MoSSe, sheet by MS2 → calculated Eg^dir 1.738 eV
B4Co3LaO12 (space group No. 155) by HSEsol → calculated Eg^dir 3.829 eV
BiLi2O4Sb (space group No. 51) by HSEsol → calculated Eg^dir 1.467 eV
La2O3 (space group No. 191), (0001) in-plane biaxial strain of +2%, no out-of-plane cell relaxation by HSE06@PBE → calculated Eg^dir 3.524 eV; vs lab value: La2O3 (C-form, Ia-3): optical gap 5.6 eV (film, onset of strong absorption, UV absorption edge)
O6Pb2TiZr (space group No. 25), +0.5% (010) biaxial strain by LDA+U → calculated Eg^dir 2.517 eV
GeMg2N4Si (space group No. 7), +0.75% (010) biaxial strain by HSE06@PBE → calculated Eg^dir 4.966 eV
Y2CoAgBi2 (space group R3m), -2% biaxial strain in the (0001) plane by rev-vdW-DF2 (remark: doubtful: the gap is so narrow that the bands may be crossed or inverted) → calculated Eg^dir 0.068 eV
β-quartz GeO2 by GW (G0W0@PBE) → calculated Eg^dir 5.844 eV; vs lab value: GeO2 (rutile, P42/mnm): band gap 4.68 eV
AlBN2 (space group P-4m2), +3.6% shear strain between [100] and [001] by PBE → calculated Eg^dir 3.039 eV
ordered Hg0.5Zn0.5S (space group No. 156), keeping the HgZnSe2 lattice by PBE0 → calculated Eg^dir 1.805 eV
GeS2 (space group No. 137), -1.5% (001) biaxial strain by GW (G0W0@PBE) → calculated Eg^dir 2.540 eV
Ba2O6SnZr (space group No. 225) by B3LYP → calculated Eg^dir 6.248 eV; vs lab value: BaZr0.5Sn0.5O3 (alloy, Pm-3m): band gap 4.2 eV (UV-vis diffuse reflectance at room temperature)
ordered Si0.5Ge0.5O2 (space group No. 14), +2.25% (001) biaxial strain by PBEsol → calculated Eg^dir 2.573 eV
ordered Mg0.25Zn0.75O (space group No. 156), pressurized to 9 GPa by PBEsol → calculated Eg^dir 1.049 eV; vs lab value: Mg0.25Zn0.75O (alloy, P63mc): band gap 3.83 eV (film, optical absorption)
AlIn2N4Sc (space group No. 6), +1% (100) biaxial strain by revTPSS → calculated Eg^dir 0.890 eV
t-HfO2, -2% (110) biaxial strain by WC → calculated Eg^dir 4.442 eV; vs lab value: unstrained HfO2 (phase not stated): smallest direct gap 5.9 eV